Q: What does HSE06 give for AgSO4 (space group P-1, No. 2) ((010) in-plane biaxial strain of -3%) (remark: doubtful)?
A: The calculated smallest direct gap is 1.396 eV.

Q: What does HSE06 give for Pb4SSe2Te (space group R3m, No. 160)?
A: The calculated smallest direct gap is 0.912 eV.

Task: estimate the HISS+SOC result for CsHS (space group P21/m).
Answer: calculated smallest direct gap 4.688 eV

Q: What does HSE12 give for BaMgS2O8 (space group R-3) (+2.4% biaxial strain in the (10-10) plane, other dimensions held)?
A: The calculated smallest direct gap is 8.476 eV.

Q: What does PBEsol give for ordered Cd0.5Zn0.5Te (space group P3m1, No. 156) (in the unit cell of MgZnTe2)?
A: The calculated smallest direct gap is 0.746 eV.

In the lab, unstrained SnCdCu2S4 (tetragonal, I-42m) shows a band gap of 1.38 eV.
Task: estimate the HSE06 result for černýite (SnCdCu2S4) (+1.2% strain applied along the [100] axis).
Answer: calculated smallest direct gap 1.172 eV, total energy per atom referenced to zero strain 0.417 meV atom⁻¹ and longitudinal stress in uniaxial tension (+) or compression (−) 0.527 GPa

Q: What does HSE06 give for Bi3Ba6IBr2 (space group C2/m, No. 12)?
A: The calculated smallest direct gap is 1.571 eV and the orientationally averaged effective hole mass (harmonic average) is 0.549 mₑ.

When In2O3 (bixbyite, Ia-3) is measured, the optical gap is 3.71 eV.
Task: estimate the sX-LDA result for In2O3 (space group Pbcn).
Answer: calculated smallest direct gap 2.284 eV

Q: What does HSE03 give for Al3BN2As2 (space group Cm)?
A: The calculated smallest direct gap is 0.471 eV.

Task: estimate the HSE06 result for GaBAs2 (space group R3m) (+1% biaxial strain in the (10-10) plane, other dimensions held).
Answer: calculated smallest direct gap 0.999 eV

Task: estimate the r2SCAN result for Ga2InLuN4 (space group P3m1, No. 156).
Answer: calculated smallest direct gap 1.269 eV

Task: estimate the vdW-DF3-opt2 result for PtSnHfSe6 (space group R3, No. 146) ((0001) in-plane biaxial strain of +1.2%).
Answer: calculated smallest direct gap 0.705 eV

Q: What does rev-vdW-DF2 give for AtF3 (space group Cmcm)?
A: The calculated smallest direct gap is 1.253 eV.

Task: estimate the HSE06 result for K3AgBr2 (space group I4/mmm).
Answer: calculated smallest direct gap 2.329 eV

Task: estimate the DD-RSH-CAM result for CaZnO2 (space group Cmcm).
Answer: calculated smallest direct gap 5.174 eV

Q: What does PBEsol give for Rb2AcYTe4 (space group P2/m)?
A: The calculated smallest direct gap is 1.433 eV.

Task: estimate the B3PW91 result for WAl2O6 (space group P-31m, No. 162).
Answer: calculated smallest direct gap 4.573 eV

Measurements on BeSe (zincblende, F-43m) at ambient pressure find a smallest direct gap of 5.5 eV (direct gap at zone centre).
Q: What does DSH give for zinc-blende BeSe (space group F-43m) (at 20 GPa)?
A: The calculated smallest direct gap is 6.513 eV.

Q: What does r2SCAN give for Ga5NP4 (space group Imm2, No. 44)?
A: The calculated smallest direct gap is 0.671 eV.

As measured, Bi2Te3 (R-3m) has a smallest direct gap of 0.18 eV.
Q: What does HSE06+D3 give for rhombohedral Bi2Te3?
A: The calculated smallest direct gap is 0.862 eV.

Task: estimate the GLLB-SC result for InYAgNaI6 (space group R3, No. 146) ((0001) in-plane biaxial strain of -1%).
Answer: calculated smallest direct gap 4.016 eV

Q: What does HSE06+D3(BJ) give for Mo2S3Se (space group P3m1)?
A: The calculated smallest direct gap is 1.708 eV.

Task: estimate the GW (G0W0@r2SCAN) result for K2MgCdAs2 (space group P-4m2).
Answer: calculated smallest direct gap 1.408 eV

Q: What does GW (G0W0@HSE06) give for SiSSe (space group Ima2, No. 46)?
A: The calculated smallest direct gap is 4.951 eV.

Task: estimate the LDA result for Ge7Si (space group Cm) (+2.25% shear strain between [100] and [010]) (remark: doubtful: the gap is so narrow that the bands may be crossed or inverted).
Answer: calculated smallest direct gap 0.157 eV

Task: estimate the LDA result for PdRb2AsP (space group P21/m, No. 11) ((001) in-plane biaxial strain of +1.2%).
Answer: calculated smallest direct gap 0.903 eV

Q: What does r2SCAN+D3(BJ) give for C3IN (space group P21/m, No. 11) (under an applied pressure of 6 GPa)?
A: The calculated smallest direct gap is 2.594 eV.

Task: estimate the HSE06 result for MgCd4SSe4 (space group R3m).
Answer: calculated smallest direct gap 1.775 eV and orientationally averaged effective hole mass (harmonic average) 0.368 mₑ

Measurements on BN (hexagonal (h-BN), P63/mmc) find a smallest direct gap of 6.45 eV (film, doped, 300 K, photocurrent excitation spectroscopy).
Task: estimate the HSE06 result for BN (space group Fmm2).
Answer: calculated smallest direct gap 5.938 eV

Q: What does r2SCAN+D3(BJ) give for SiAsS (space group P-1, No. 2) (under uniaxial strain of +2.4% in the [100] direction, other dimensions fixed)?
A: The calculated smallest direct gap is 2.072 eV.

Q: What does optB88-vdW give for AlCl3 (space group R-3, No. 148) (under an applied pressure of 6 GPa)?
A: The calculated smallest direct gap is 5.481 eV.

Q: What does HISS give for ScLuTe2BrCl (space group Pmm2, No. 25) (+3% biaxial strain in (001), no Poisson relaxation)?
A: The calculated smallest direct gap is 2.345 eV.